Computed values

As measured, MoP (P-6m2) has a band gap of 0 eV (a metal, no gap). According to MS1, WC-type MoP has a calculated E$_g$ of 0.00 eV. According to r²SCAN, tetragonal Fe$_4$PtMn$_4$ [I4/mmm] has a calculated E$_g$ of 0.00 eV. According to evGW0@r2SCAN, cubic BeHg$_3$S$_4$ [P$\bar{4}$3m] has a calculated E$_g$ of 1.17 eV. At the AM05 level, orthorhombic Y$_2$Ga$_4$ScAlN$_8$ [Amm2] shows a calculated E$_g$ of 1.44 eV. At the r2SCAN-L level, hexagonal Al$_3$Y$_3$AgCuZn [P$\bar{6}$] shows a calculated E$_g$ of 0.00 eV. At the r²SCAN level, tetragonal La$_2$Ni$_4$GaAl$_3$ [P$\bar{4}$m2] shows a calculated E$_g$ of 0.00 eV. At the r²SCAN level, Co6Al [R-3] (at 1.5 GPa) shows a calculated E$_g$ of 0.00 eV. At the r²SCAN level, orthorhombic AgAuIn$_4$ [Ama2] shows a calculated E$_g$ of 0.00 eV. At the HSE12s level, tetragonal Pt$_4$Cd$_3$Al [I4/mmm] shows a calculated E$_g$ of 0.00 eV. According to AM05, Ge5Si2 [R3m] (at 6 GPa) has a calculated E$_g$ of 0.42 eV. At the SOGGA level, cubic TaCo [Pm$\bar{3}$m] (remark: not the ground state) shows a calculated E$_g$ of 0.00 eV. At the HSE level, tetragonal VFe [P4/nmm] (remark: doubtful) shows a calculated E$_g$ of 0.00 eV. At the DFT-LDA level, cubic Ba$_2$AlTaO$_6$ [Fm$\bar{3}$m] shows a calculated E$_g$ of 3.57 eV. Experiment gives GeS (Pnma) a band gap of 1.77 eV (298 K). At the HSE level, orthorhombic GeS [Pnma] shows a calculated E$_g$ of 1.73 eV. At the GGA-PBEsol level, orthorhombic Ga$_2$AlAs$_3$ [Cmc2$_1$] (-1% uniaxial deformation along [100]) shows a calculated E$_g$ of 0.79 eV. At the HSE12 level, ReIr8 [I4/mmm] shows a calculated E$_g$ of 0.00 eV.